rock-salt LiCl (Fm-3m), +3% biaxial strain in the (111) plane; DFT (LDA); static dielectric constant κ: 12.4; vs measured: unstrained LiCl (NaCl type, Fm-3m): static permittivity 11.05
Sb2Se2Te, 2D sheet; DFT (PBEsol) (remark: doubtful); VBM depth below vacuum: 5.45 eV
orthorhombic Sr2HfTiO6 (Pmm2, #25), uniaxially strained by +1% along [010]; DFT (PBEsol); longest center-to-vertex distance in the O coordination polyhedron: 2.083 Å; average lateral strain: -0.253 %
GaTe, 2D sheet, +3% in-plane uniaxial strain perpendicular to the shortest lattice vector; DFT (PBEsol); VBM depth below vacuum: 5.30 eV
LiPtF6 (R-3), +1% uniaxial strain along [0001], other dimensions held; DFT (PBE); mean density of states in a window of roughly ±0.2 eV centred on EF: 1.019 states/eV per atom; energy difference ΔE with respect to the unstrained lattice: -0.116 meV atom⁻¹; uniaxial stress (tension positive): 0.459 GPa
W2MoSi6 (C222), -2% biaxial strain in the (010) plane; DFT (PBEsol); cell volume per atom: 12.9 Å^3/atom
hexagonal Zn2Ga2O5 (P63/mmc, #194); DFT (PBE); cell volume per atom: 11.4 Å^3/atom
orthorhombic Sr2ZrSnO6 (Amm2, #38); DFT (LDA); calculated minimum direct band gap: 2.752 eV
WMoN2 (Pmm2); DFT (PBEsol); cell volume per atom: 10.0 Å^3/atom
tetragonal ordered Si2.5Ge0.5C2 (I-4, #82), (001) biaxial strain, ε = +0.5%; rev-vdW-DF2; energy difference ΔE with respect to the unstrained lattice: 0.633 meV atom⁻¹; mean in-plane stress σ∥ (positive = tensile): 1.653 GPa
trigonal Bi2O3 (P-3m1, #164), at p = 3 GPa; DFT (PBE); cell length a: 3.862 Å; unit-cell parameter c: 5.954 Å; mass density: 10.06 g/cm³; mean nearest-neighbour (NN) spacing: 2.385 Å; vs measured: Bi2O3 (α (bismite), P21/c) at ambient pressure: density 9.371 g/cm³ (298 K, X-ray density)
cubic ZnTiIr2 (Fm-3m, #225), (111)-plane biaxial strain: -2.4%, cell clamped out of plane; PW91 (remark: doubtful); mean density of states in a window of roughly ±0.2 eV centred on EF: 0.095 states/eV per atom
BaYCuCoO5 (P4mm), +1% uniaxial strain along [100]; DFT (PBEsol) (remark: doubtful); magnetic moment: 0.02 μB per atom
monoclinic Zr2Ta3C5 (C2/m, #12); DFT (PBEsol); shortest C–neighbor distance in the first coordination shell: 2.219 Å; longest center-to-vertex distance in the C coordination polyhedron: 2.314 Å
tetragonal PbAl2TiO6 (P4/mmm, #123), at p = 10 GPa; revPBE; calculated electronic band gap: 0.52 eV
monoclinic RuNiSi2 (P21, #4); DFT (PBEsol); cell volume per atom: 12.0 Å^3/atom
cubic ordered Ta0.25Nb0.75 (Fm-3m, #225); DFT (PBEsol); mass density: 10.89 g/cm³; mean nearest-neighbour (NN) spacing: 2.834 Å; cell length a: 6.545 Å; average distance from the Nb site to its 8 nearest neighbors: 2.834 Å
rhombohedral Sb, uniaxially strained by -0.75% along [1-100]; SevenNet-l3i5 (machine-learned potential); energy difference ΔE with respect to the unstrained lattice: 0.218 meV atom⁻¹; uniaxial stress (tension positive): -0.287 GPa
tetragonal ordered Ga0.5Al0.5P (P-4m2, #115); r²SCAN+rVV10; Hill shear modulus: 54.04 GPa; VRH-averaged elastic modulus E: 135.3 GPa; elastic stiffness coefficient c11: 173.4 GPa; elastic stiffness coefficient c12: 33.60 GPa; elastic stiffness coefficient c13: 66.12 GPa
Sr2YNi3O8 (P4/mmm); PBE+U; E_form: -2.13 eV per atom
monoclinic Sn3SeTe2 (C2/m, #12), uniaxially strained by -0.8% along [010]; PET-MAD-S 1.6 (machine-learned potential); energy difference ΔE with respect to the unstrained lattice: 0.219 meV atom⁻¹; uniaxial stress (tension positive): -0.290 GPa
TaNbCN (P4/mmm), +2.4% biaxial strain in the (100) plane, other dimensions held; DFT (r2SCAN); mean density of states in a window of roughly ±0.2 eV centred on EF: 0.406 states/eV per atom; mean Fermi speed: 8.358 10⁵ m/s; energy difference ΔE with respect to the unstrained lattice: 28.15 meV atom⁻¹; mean in-plane stress σ∥ (positive = tensile): 16.53 GPa
cubic GdBi (Fm-3m, #225); DFT (PBEsol) (remark: doubtful: the average over energy may be far from the value at the Fermi level itself, and can even change the other way); mean density of states in a window of roughly ±0.2 eV centred on EF: 0.186 states/eV per atom; mean Fermi speed: 4.271 10⁵ m/s; spin polarisation near the Fermi level: -9.30 %
trigonal Sc3Ga5BAl3N12 (P31m, #157), (10-10)-plane biaxial strain: -3%, cell clamped out of plane; PET-MAD-S 1.6 (machine-learned potential); energy difference ΔE with respect to the unstrained lattice: 28.91 meV atom⁻¹; mean in-plane stress σ∥ (positive = tensile): -14.43 GPa
HfZrO4 (P21/c); SevenNet-0 (machine-learned potential); cell volume per atom: 13.0 Å^3/atom
cubic LuYAl2O6 (Fm-3m, #225); DFT (PBEsol); cell volume per atom: 9.8 Å^3/atom
trigonal ScGe2SbTe5 (P3m1, #156), uniaxially strained by -0.5% along [11-20]; rev-vdW-DF2; direction-averaged hole mass mh (harmonic mean): 0.128 m_0; energy difference ΔE with respect to the unstrained lattice: 0.157 meV atom⁻¹; uniaxial stress (tension positive): -0.314 GPa
orthorhombic FeCoNi (Imm2, #44); PET-OMat-S (machine-learned potential) (remark: without LO-TO splitting); highest-frequency Γ mode without LO–TO splitting: 255 cm⁻¹
trigonal TiSi2C3 (P3m1, #156), (0001) biaxial strain, ε = -0.75%; DFT (PBEsol); conduction-band effective mass: 0.91 m_0
InSb (C2/m); DFT (PBE); cell volume per atom: 27.7 Å^3/atom; vs measured: InSb (F-43m): volume 34.12 Å³/atom (diffraction)
orthorhombic Pt10HgPbSi2 (Pmmm, #47), (100) biaxial strain, ε = -0.5%; DFT (LDA); mean density of states in a window of roughly ±0.4 eV centred on EF: 0.435 states/eV per atom
rhombohedral GeSiCSn (R3m, #160), (10-10) biaxial strain, ε = -1.2%; DFT (PBE); cell length a: 3.734 Å; unit-cell parameter c: 37.64 Å; mass density: 5.133 g/cm³; mean nearest-neighbour (NN) spacing: 2.165 Å; shortest Si–neighbor distance in the first coordination shell: 1.908 Å; longest center-to-vertex distance in the Si coordination polyhedron: 2.392 Å